Computed values

crystal & space group & system & expt. & theory & remark & result \\
\hline
Sb2Se3 & Pnma & sheet, 3 layers & Sb2Se3 (orthorhombic, Pbnm setting, Pnma): ionisation energy 5.13 eV ((100) face, XPS valence band edge and secondary electron cut-off) & PBE+D3(BJ) & - & VBM depth below vacuum 4.96 eV \\
WReS4 & Cm & sheet, 2 layers & - & PBE+D3(BJ) & - & average nearest-neighbor distance 2.391 angstrom; z$_{max}$ − z$_{min}$ of the atomic positions 9.349 angstrom; avg. interlayer spacing 6.058 angstrom \\
SnGeTeSe & Cm & - & - & DFT (PBEsol) & - & V/N 26.2 A^3/atom \\
BN & P$\bar{6}$m2 & sheet, 2-layer & BN (cubic, F-43m): electron affinity -0.3 eV & DFT-LDA & doubtful & E$_{vac}$ − E$_{CBM}$ 1.81 eV \\
β-WSi$_2$ (11$\bar{2}$0) surface & - & 9.9 Å thick film & - & optB88-vdW & doubtful: it includes the strain energy of another functional's geometry & surface formation energy 1.92 J m-2 \\
Bi$_2$Na$_2$SeS$_3$ & Imm2 & - & - & DFT-LDA & doubtful: the cell and its end members may not have kept one structure & ΔH$_{mix}$ relative to NaBiS$_2$ (I41/amd) and NaBiSe$_2$ (I41/amd) 8.510 meV/atom \\
scheelite ZrGeO$_4$ (001) surface & - & 7.9 Å thick film & - & r2SCAN meta-GGA & - & VBM depth below vacuum 7.82 eV \\
ilmenite-type TaLiO$_3$ (0001) surface & R$\bar{3}$ & 19.3 Å thick film & - & MACE-MPA-0 (machine-learned potential) & - & surface formation energy 0.29 J m-2 \\